Calculated properties

- CuAu-I ordered InGaAs2 (space group P-4m2): GGA-PBE E − E(P3m1) -18.42 meV atom⁻¹
- CdHgS2 (space group No. 160): GGA-PBEsol computed band-gap energy 0.00 eV
- Pd2SeTe (space group No. 187): PBE+SOC computed band-gap energy 0.00 eV
- In2AlTe2S2 (space group No. 156): PBE+D3(BJ) ΔEf -0.42 eV atom⁻¹
- Fe2CoPtNi4 (space group Pmm2), +3% uniaxial strain along [010]: EAM (force field) strain energy Es 2.907 meV atom⁻¹, uniaxial normal stress (compression negative) 2.883 GPa
- InAlO3 (space group No. 155), R32 ordering, 12% unlike pairs: SevenNet-0+D3(BJ) (machine-learned potential) cell volume per atom 10.8 Å³ per atom
- Pt2S3Se (space group No. 156): PBE+D3(BJ) ΔEf -0.41 eV atom⁻¹
- NiCu3 (space group No. 166): GGA-PBE length of lattice vector a 2.534 Å, c-axis length 24.96 Å, volumetric mass density 8.947 g/cm3, average nearest-neighbour interatomic distance 2.523 Å, minimum distance from Cu to its nearest neighbors 2.519 Å, distance from copper to the furthest atom in its first coordination sphere 2.568 Å
- V3Pb (space group No. 194), with the lattice vectors of V3Sn: LDA average DOS within approximately ±0.2 eV of the Fermi level 1.392 states/eV per atom
- rock-salt InSe (space group Fm-3m): r²SCAN bulk modulus B0 58 GPa; vs measured: bulk modulus 51.2 GPa (rock-salt, high-pressure phase, equation of state extrapolated to zero pressure, powder XRD)
- Li4BaMgSi2 (space group No. 25): LDA ΔEf -0.25 eV atom⁻¹
- FeAl (space group No. 221), P = 5 GPa: PBE+D2 average DOS within approximately ±0.2 eV of the Fermi level 1.030 states/eV per atom, mean Fermi velocity ⟨vF⟩ 3.353 10⁵ m/s, spin polarization near EF -72.03 %, largest single-site spin moment (m_max) 0.684 Bohr magnetons; vs measured: FeAl (Pm-3m) at ambient pressure: ordered moment 0 μB (for Fe)
- MnAg2Sn (space group No. 225): GGA-PBE average DOS within approximately ±0.2 eV of the Fermi level 0.338 states/eV per atom, mean Fermi velocity ⟨vF⟩ 7.066 10⁵ m/s, spin polarization near EF -34.17 %, elastic stiffness constant C11 69.86 GPa, elastic stiffness constant C12 81.79 GPa, elastic stiffness constant C44 37.73 GPa
- rock-salt VO, (110) in-plane biaxial strain of +1.5%: MACE-MPA-0 (machine-learned potential) strain energy Es 3.652 meV atom⁻¹, mean in-plane normal stress in the tension-positive convention 3.649 GPa
- Si3C2Ge (space group No. 119), -0.8% [110] uniaxial strain: GGA-PBEsol cell volume per atom 13.1 Å³ per atom
- rutile SnO2 (space group No. 136), -2% [001] uniaxial strain: PET-OMat-S (machine-learned potential) (remark: without LO-TO splitting) highest optical phonon frequency at Γ 710 cm^-1; vs measured: unstrained SnO2 (rutile, P42/mnm): highest zone-centre phonon 776 cm⁻¹ (single crystal, B2g, Raman)